Compound	Symmetry	Case	Theory	Remark	Result	experiment
titanium chloride TiCl<sub>2</sub>	Fmm2, orthorhombic	+0.5% (010) biaxial strain	PBEsol+DMFT	-	calculated bandgap 0.6 eV	-
tin bismuth sulfide SnBiS	C2/m, monoclinic	pressure: 3 GPa	r2SCAN+rVV10	-	cell length a 15.05 Å; b-axis lattice constant 3.460 Å; lattice parameter c 7.146 Å; mass density 7.152 g/cc; average nearest-neighbour interatomic distance 2.591 Å; shortest Sn–X distance (X in the first shell) 2.423 Å	-
cesium niobium vanadium sulfide Cs<sub>2</sub>NbVS<sub>4</sub>	P-6m2, hexagonal	-	DFT-LDA	without LO-TO splitting	maximum zone-center phonon frequency (no LO-TO splitting) 424 cm⁻¹	-
bismuth indium selenide BiInSe<sub>2</sub>	R-3m, rhombohedral	-	SevenNet-0 (machine-learned potential)	-	B<sub>0</sub> 27 GPa	-
HfCoC2	P4/nmm	-	HSE	-	calculated bandgap 0.0 eV	-
NbPt6Zn	Cmmm	-	r²SCAN	-	mass density 18.10 g/cc; average nearest-neighbour interatomic distance 2.750 Å; cell length a 5.578 Å; b-axis lattice constant 16.67 Å; lattice parameter c 7.866 Å	-
PbB<sub>2</sub>O<sub>4</sub>	Cccm, orthorhombic	-	DFT-LDA	-	average volume per atom 11 A^3/atom	-
CO2	P42/mnm	at 3 GPa	DFT-LDA	-	average volume per atom 10 A^3/atom	CO2 (Pa-3) at ambient pressure: volume = 14.82 Å³/atom (150 K, diffraction)
ordered Mg<sub>0.25</sub>Cd<sub>0.25</sub>Zn<sub>0.5</sub>S	R3m, rhombohedral	-1.5% (0001) biaxial strain	PET-OMAD-S (machine-learned potential)	-	average volume per atom 21 A^3/atom	-
Ta-Ir-Al compound TaIr<sub>3</sub>Al<sub>2</sub>	P4/mmm, tetragonal	-	r²SCAN	-	cell length a 2.917 Å; lattice parameter c 10.01 Å; mass density 15.82 g/cc; average nearest-neighbour interatomic distance 2.616 Å; shortest Al–X distance (X in the first shell) 2.576 Å; maximum distance from Al to its first-shell neighbors 2.584 Å	-
ordered In<sub>0.75</sub>Ga<sub>0.25</sub>Sb	I-42m, tetragonal	-1% uniaxial deformation along [110]	MS1	-	average volume per atom 33 A^3/atom	-
Pu2SOF2	P-4m2	P-4m2 order with 67% unlike pairs	GGA-PBEsol	-	average volume per atom 17 A^3/atom	-
lead zinc telluride PbZnTe<sub>2</sub>	R3m, rhombohedral	+1% (0001) biaxial strain	optB88-vdW	-	direction-averaged hole mass m<sub>h</sub> (harmonic mean) 0.424 m₀	-
Mn<sub>3</sub>PO<sub>7</sub>	R3m, rhombohedral	-	HSE	doubtful: it includes the strain energy of another functional's geometry	formation energy -1.9 eV atom⁻¹	-
Ir-Ni-Cu-Al compound IrNi<sub>2</sub>Cu<sub>2</sub>Al<sub>5</sub>	P4mm, tetragonal	-	optB88-vdW	doubtful: it includes the strain energy of another functional's geometry	formation energy -0.5 eV atom⁻¹	-
Sr-Au-Ni compound SrAuNi<sub>4</sub>	P-6m2, hexagonal	-	OFR2	-	magnetization M 0.3 Bohr magnetons per atom	-